Calculated properties

| Formula | Symmetry | Case | expt. | Method | Remark | Result |
|---|---|---|---|---|---|---|
| Ga2Se2Te | I4_1md, #109 | ε_biax = +4.5% in the (100) plane, all other strains zero | - | r2SCAN | without LO-TO splitting | highest phonon wavenumber at q = 0 (without LO–TO splitting) 274 cm-1 |
| HfV2S4Se2 | P-3m1, #164 | lattice parameters set to TiV2S4Se2 values | - | rVV10 | without LO-TO splitting | highest phonon wavenumber at q = 0 (without LO–TO splitting) 359 cm-1 |
| MgCd5Se2Te4 | P3m1, #156 | - | - | PET-OMat-S (machine-learned potential) | - | bulk modulus 37 GPa |
| Ta5Cr | C2/m, #12 | +2% axial strain along [001] at fixed cross-section | - | r2SCAN | - | mean NN distance 2.740 Å; shortest Ta–X distance (X in the first shell) 2.698 Å; maximum distance from Ta to its first-shell neighbors 3.525 Å |
| Ga2AlNP2 | I-4m2, #119 | under uniaxial strain of -3% in the [001] direction | - | HSE06 | - | computed energy gap 1.8 eV |
| Ca3AgMg2 | P4/mmm, #123 | - | - | HSE06 | without LO-TO splitting | highest phonon wavenumber at q = 0 (without LO–TO splitting) 202 cm-1 |
| GeSi2 | I-4m2 | -3% biaxial strain in the (001) plane, other dimensions held | - | HSE06 | - | computed lowest direct bandgap 1.232 eV |
| TaTe4 | P4/mcc, #124 | - | band gap 0 eV (metallic, no gap) | BEEF-vdW | - | computed energy gap 0.0 eV |